Calculated properties

HSE12s+SOC run on Y-Ru-Al compound YRuAl (P-6m2), on the lattice of YRuGa finished: calculated band gap = 0.00 eV
r²SCAN+D3(BJ) run on Ag2Ga2STe3 (P3m1) finished: calculated band gap = 0.00 eV
r2SCAN meta-GGA run on zinc metagermanate (C2/m), on the lattice of ZnSnO3 finished: calculated band gap = 1.31 eV
DD-r²SCANH run on α-PbO2-type germanium dioxide, +5.4% shear strain between [001] and [010] finished: calculated band gap = 5.30 eV; vs experiment: unstrained GeO2 (amorphous): optical gap 5.6 eV (absorption edge, fused glass)
HISS run on platinum ditelluride (Pnnm) finished: calculated band gap = 0.00 eV; vs experiment: PtTe2 (1T monolayer, P-3m1): band gap 0.51 eV (monolayer, film, scanning tunneling spectroscopy)
HSE12 run on Zr2AlC (R3m), on the lattice of Ti2AlC finished: calculated band gap = 0.00 eV
B3LYP run on In6WO12 (indium tungsten oxide) (R-3), +3% biaxial strain in the (0001) plane, other dimensions held finished: calculated band gap = 3.45 eV
HSE06 hybrid DFT run on Ba2CoAuN (barium cobalt gold nitride) (P4/mmm), at 3 GPa finished: calculated band gap = 0.00 eV
HSE06 hybrid DFT run on ordered Cs0.25K0.75Cl (Cmmm) finished: calculated band gap = 6.20 eV
HSE06 hybrid DFT run on orthorhombic cesium lead bromide, +0.8% uniaxial strain along [001] finished: calculated band gap = 3.76 eV
GGA-PBEsol run on MgGa2Se3Te (P1), -0.75% uniaxial strain along [010] finished: calculated band gap = 1.61 eV
HSE06 hybrid DFT run on Ti-Pt-Au compound Ti2PtAu (P4/mmm), on the lattice of Ti2PtPd finished: calculated band gap = 0.00 eV
rVV10 run on CaIn2Cl4 (C2/m) finished: calculated band gap = 2.66 eV
r2SCAN meta-GGA run on Ti6Nb2VZn3 (Cmmm), -2.4% biaxial strain in the (001) plane finished: calculated band gap = 0.00 eV
HSE06+D3 run on CBrN (Pmmn), at 2 GPa finished: calculated band gap = 6.15 eV
WC run on CuAu-ordered In0.5Ga0.5Sb finished: calculated band gap = 0.00 eV; vs experiment: In0.5Ga0.5Sb (alloy, F-43m): band gap 0.43 eV
DFT-LDA run on Y-Mg-In compound Y3Mg2In (P4/mmm), on the lattice of Y3Ag2In finished: calculated band gap = 0.00 eV
HSE06 hybrid DFT run on D019 Fe3Sn, +3.6% shear strain between [11-20] and [0001] finished: calculated band gap = 0.00 eV
r²SCAN+rVV10 run on GaAl5P6 (gallium aluminum phosphide) (P-4m2) finished: calculated band gap = 1.84 eV
r2SCAN meta-GGA run on In3Al4P6As (R3m) finished: calculated band gap = 1.53 eV
r2SCAN meta-GGA run on ScGaAlN3 (scandium gallium aluminum nitride) (P3m1), +1.5% biaxial strain in the (0001) plane finished: calculated band gap = 1.76 eV
HISS run on Zr-Os-Ga compound ZrOsGa (P-62m) finished: calculated band gap = 0.00 eV
r2SCAN meta-GGA run on Al4S4TeSe (Imm2) finished: calculated band gap = 3.06 eV
r2SCAN meta-GGA run on Rh-Cu compound Rh2Cu3 (C2/m) finished: calculated band gap = 0.00 eV
DD-RSH-CAM run on CsIn3Br4 (cesium indium bromide) (Cmmm), on the lattice of TlIn3Br4 finished: calculated band gap = 2.53 eV
ωB97X run on silicon (C2/m) finished: calculated band gap = 5.31 eV; vs experiment: Si (adamantine, Fd-3m): band gap 1.12 eV (300 K)
HSE06 hybrid DFT run on Hg2MgZn3S6 (mercury magnesium zinc sulfide) (Cm) finished: calculated band gap = 1.87 eV
HSE06 hybrid DFT run on Mn2ZnGaGe2 (manganese zinc gallium germanide) (Cmcm) finished: calculated band gap = 0.00 eV
evGW0@r²SCAN run on AlCl2I (C2/m) finished: calculated band gap = 6.79 eV
HSE06 hybrid DFT run on pentacopper silicide (P-62m) finished: calculated band gap = 0.00 eV
HSE06 hybrid DFT run on BaPb3O4 (barium lead oxide) (I4mm), on the lattice of SrPb3O4 finished: calculated band gap = 2.82 eV
HISS run on Al3NPSb (P3m1), on the lattice of Ga3NPSb finished: calculated band gap = 0.00 eV